At the DFT-LDA level, Hf2TiMnAl3 (space group P6mm) shows a total magnetic moment per atom of 0.0 Bohr magnetons per atom.

According to PET-MAD-S 1.6 (machine-learned potential), zinc-blende ZnSe (space group F-43m) ((110) in-plane biaxial strain of +1%) has an average lattice thermal conductivity at 300 K of 20.70 W m-1 K-1 and an average lattice thermal conductivity of the isotopically pure crystal at 300 K of 22.16 W m-1 K-1. In experiments on unstrained ZnSe (F-43m), the thermal conductivity is 18 W/(m K) (polycrystal, CVD).

At the r2SCAN meta-GGA level, TiIrRhPt (space group Pmmm) (under uniaxial strain of -1.5% in the [100] direction) shows a density of electronic states g(E) within roughly 0.2 eV on either side of the Fermi level of 0.437 states/eV per atom, an average electron speed at the Fermi level of 5.737 10⁵ m/s, an elastic strain energy of 3.079 meV per atom and a uniaxial stress (tension positive) of -4.646 GPa.

At the r2SCAN meta-GGA level, Zr3ScAg4 (space group I4mm) (remark: without LO-TO splitting) shows an ω_max(Γ) of 231 1/cm.

At the HLE16 level, Ba2Bi2O2Se3 (space group C2/m) (remark: doubtful) shows a hole effective mass (harmonic mean over directions) of 0.627 mₑ.

According to HSE06 hybrid DFT, RbAgC2 (space group P4/mmm) has a minimum optical phonon frequency ω_min at the Γ point (imaginary modes negative) of 44.59 1/cm.

At the r2SCAN meta-GGA level, ScVO4 (space group P2/c) (external pressure of 6 GPa) shows an average volume per atom of 10 Å3/atom. Experimentally, ScVO4 (I41/amd) at ambient pressure has a volume of 11.72 Å³/atom (diffraction).

At the r2SCAN meta-GGA level, SrGe2 (space group I41/amd) shows an enthalpy of formation of -0.5 eV atom⁻¹.

At the PBE0 level, NaAlAsH (space group P63mc) (at 6 GPa) (remark: without LO-TO splitting) shows an ω_max(Γ) of 1769 1/cm.

At the r2SCAN meta-GGA level, Ag2Ga2S3Te (space group C2) (-3% biaxial strain in the (001) plane) (remark: without LO-TO splitting) shows an ω_max(Γ) of 359 1/cm.

According to GGA-PBEsol, ordered Sc0.75Al0.25N (space group I4/mmm) has a calculated min. direct gap of 0.247 eV.

At the DSH+SOC level, Rb2MgZnSTe2 (space group Cm) shows a calculated Eg of 3.6 eV.

At the SevenNet-l3i5 (machine-learned potential) level, YScNi4Ga2 (space group P-6m2) shows a VRH shear modulus G of 39.57 GPa, a VRH Young's modulus of 106.9 GPa, an elastic stiffness c11 of 191.8 GPa, an elastic stiffness c12 of 108.7 GPa, an elastic stiffness c13 of 84.98 GPa and an elastic stiffness c33 of 148.4 GPa.

At the rMS-RPBEl level, ordered CaAl0.5In1.5O4 (space group Pm) shows a CBM effective mass of 0.33 mₑ.

At the DFT-LDA level, VGa (space group Cmcm) (+0.75% biaxial strain in the (001) plane) shows a density of electronic states g(E) within roughly 0.2 eV on either side of the Fermi level of 0.600 states/eV per atom, an average electron speed at the Fermi level of 2.715 10⁵ m/s, an elastic strain energy of 1.186 meV per atom and a mean in-plane stress (negative in compression) of 1.648 GPa.

According to DFT-LDA, WTiSi2 (space group P4mm) (constrained to the WMoSi2 lattice) has a density of electronic states g(E) within roughly 0.2 eV on either side of the Fermi level of 0.498 states/eV per atom and an average electron speed at the Fermi level of 4.851 10⁵ m/s.